DFT results

AgAl₆ (space group P-1) | r2SCAN | cell volume per atom 16.2 A^3/atom
Ba₂CeNbO₆ (space group C2/m) | r2SCAN+U | cell volume per atom 16.0 A^3/atom
Bi₂₅O₃₅(AsO₄) (space group P1) | r2SCAN | cell volume per atom 16.8 A^3/atom
MgMn₅Br₁₂ (space group C2/m) | r2SCAN+U+rVV10 | cell volume per atom 26.9 A^3/atom
Y₅Rh₂Sb (space group I4/mcm) | r2SCAN | cell volume per atom 25.2 A^3/atom
Sr₄SbAsI₂ (space group P2/m) | r2SCAN+rVV10 | cell volume per atom 37.4 A^3/atom
C12H12EuNaO12 (space group C2221) | r2SCAN+rVV10 | cell volume per atom 10.2 A^3/atom
V₄SiAs₂ (space group I4/mcm) | r2SCAN | cell volume per atom 14.7 A^3/atom
DyRu₃B₂ (space group P6/mmm) | r2SCAN | cell volume per atom 13.0 A^3/atom; vs expt.: volume 13.08 Å³/atom (diffraction)
Rb3Ce2PaTe6 (space group C2/m) | r2SCAN+rVV10 | cell volume per atom 39.4 A^3/atom
Sr₂Pt₃AuAs₄ (space group P-4m2) | r2SCAN | cell volume per atom 20.4 A^3/atom
TlNiBr3 (space group Pnma) | r2SCAN+U+rVV10 | cell volume per atom 26.4 A^3/atom
InCrCl₆ (space group C2) | r2SCAN+U+rVV10 | cell volume per atom 24.3 A^3/atom
Gd3SbO3 (space group C2/m) | r2SCAN | cell volume per atom 19.3 A^3/atom; vs expt.: volume 19.30 Å³/atom (293 K, diffraction)
SrCaCdBi₂ (space group Cmc2₁) | r2SCAN+rVV10 | cell volume per atom 33.4 A^3/atom
La₄Ga₂P (space group C2/m) | r2SCAN | cell volume per atom 30.2 A^3/atom
CoNi₃Si₂ (space group Ibam) | r2SCAN | cell volume per atom 11.2 A^3/atom
Sr₂Rh₂Zn₁₅ (space group R-3m) | r2SCAN | cell volume per atom 16.3 A^3/atom
Tl₂CaFeF₆ (space group I4/mmm) | r2SCAN+U | cell volume per atom 16.0 A^3/atom
Y8AsTe3S3 (space group R-3m) | r2SCAN+rVV10 | cell volume per atom 26.0 A^3/atom
TiPt2Zn2 (space group Cmmm) | r2SCAN | cell volume per atom 14.6 A^3/atom
MgZr₂Se₄ (space group P2/m) | r2SCAN | cell volume per atom 22.9 A^3/atom
Pd₂CuGe (space group Cmcm) | r2SCAN | cell volume per atom 14.1 A^3/atom
CaAc₂HfO₆ (space group P2₁/c) | r2SCAN | cell volume per atom 15.2 A^3/atom